Computed values

Task: estimate the OFR2 result for the vanadium manganese germanide VMn2Ge (space group P4/mmm).
Answer: volume 12 Å³ per atom

Task: estimate the r2SCAN result for SiC (space group P3m1).
Answer: volume 10 Å³ per atom
When SiC (R3m) is measured, the volume is 10.34 Å³/atom (diffraction).

Task: estimate the vdW-DF-cx result for ordered Mg0.25Zn0.75Se (space group P3m1).
Answer: volume 24 Å³ per atom

Q: What does rev-vdW-DF2 give for the hafnium zirconium molybdenum selenide Hf2ZrMoSe8 (space group C2/m)?
A: The volume is 24 Å³ per atom.

Task: estimate the r2SCAN+D3(BJ) result for Ga2S2Te (space group R-3m) (-3% biaxial strain in the (0001) plane).
Answer: volume 21 Å³ per atom

Task: estimate the PET-MAD-S 1.6 (machine-learned potential) result for MgPd5Hg2 intermetallic (space group I4/mmm).
Answer: volume 16 Å³ per atom

Q: What does r2SCAN give for Nb2Co2GeTi (space group Pmc21)?
A: The volume is 14 Å³ per atom.

Task: estimate the HSE06 result for Sn4Si2TeSe (space group P-6m2).
Answer: volume 25 Å³ per atom

Q: What does rVV10 give for C4H8I4Sn (space group P-421c) (P = 4.5 GPa)?
A: The volume is 15 Å³ per atom.
As measured, C4H8I4Sn (P-421c) at ambient pressure has a volume of 19.25 Å³/atom (298 K, diffraction).

Task: estimate the r2SCAN result for LuB2C2 (space group P4/mbm).
Answer: volume 10 Å³ per atom
Experimentally, it has a volume of 9.76 Å³/atom (diffraction).

Q: What does r2SCAN give for TiB3 (space group R-3m)?
A: The volume is 9 Å³ per atom.

Q: What does SevenNet-l3i5+D3(BJ) (machine-learned potential) give for MgGeO3 (space group P4mm)?
A: The volume is 11 Å³ per atom.
As measured, MgGeO3 (C2/c) has a volume of 10.88 Å³/atom (293 K, diffraction).

Q: What does SevenNet-l3i5 (machine-learned potential) give for Zr3MoCo2Cu2 intermetallic (space group P4mm) (remark: doubtful: it relaxed to a cell whose proportions differ from the given one's by over 8%)?
A: The volume is 16 Å³ per atom.

Task: estimate the PBEsol result for Co2Pd2SbAs (space group P4mm).
Answer: volume 15 Å³ per atom

Q: What does MACE-MPA-0 (machine-learned potential) give for MgCdSi2As4 (space group I-4)?
A: The volume is 24 Å³ per atom.

Q: What does r2SCAN give for ZrMoSi2C4 (space group P3m1) (P3m1 configuration, 30% heteroatomic pairs)?
A: The volume is 12 Å³ per atom.

Task: estimate the r2SCAN result for the rubidium lead cadmium selenide Rb2PbCd2Se4 (space group C2/m) (P = 6 GPa).
Answer: volume 27 Å³ per atom

Q: What does LDA give for Xe (space group P63/mmc)?
A: The volume is 49 Å³ per atom.

Task: estimate the HSE06 result for Sc10MnRu (space group P-1).
Answer: volume 22 Å³ per atom

Q: What does MACE-MPA-0 (machine-learned potential) give for ScNi2Ga intermetallic (space group Cmcm)?
A: The volume is 15 Å³ per atom.
When ScNi2Ga (Fm-3m) is measured, the volume is 13.67 Å³/atom (diffraction).

Task: estimate the PBEsol result for Eu2SnSeTe2 (space group Imm2).
Answer: volume 31 Å³ per atom

Q: What does PBEsol give for the potassium manganese bromide KMnBr6 (space group R-3)?
A: The volume is 31 Å³ per atom.

Task: estimate the OFR2 result for YInOSe2 (space group P4/nmm).
Answer: volume 21 Å³ per atom

Q: What does PBEsol give for TlGeP (space group P3m1)?
A: The volume is 26 Å³ per atom.

Task: estimate the PBEsol result for NbMo3Co3 intermetallic (space group P-6m2).
Answer: volume 13 Å³ per atom

Q: What does HSE06 give for CaRhO6Br (space group P312) ((0001)-plane biaxial strain: +2.4%)?
A: The volume is 12 Å³ per atom.

Q: What does HSE06 give for In5AlP6 (space group Pm) (+1.5% biaxial strain in the (010) plane)?
A: The volume is 25 Å³ per atom.

Q: What does rVV10 give for VPd6In (space group P4/mmm) (at 5 GPa)?
A: The volume is 15 Å³ per atom.

Q: What does r2SCAN give for the copper zinc tin sulfide Cu2ZnSnS4 (space group Ama2)?
A: The volume is 20 Å³ per atom.
In experiments on Cu2ZnSnS4 (I-4), the volume is 20.02 Å³/atom (293 K, diffraction).

Task: estimate the PBEsol result for C13H11Br2N2Sb (space group Cm) ((001)-plane biaxial strain: +1%).
Answer: volume 13 Å³ per atom
In experiments on unstrained C13H11Br2N2Sb (Cm), the volume is 12.23 Å³/atom (120 K, diffraction).

Q: What does HSE06 give for V2Pd3Au3 intermetallic (space group Fmmm)?
A: The volume is 16 Å³ per atom.

Q: What does PBEsol give for Hf2S2TeSe (space group Imm2)?
A: The volume is 25 Å³ per atom.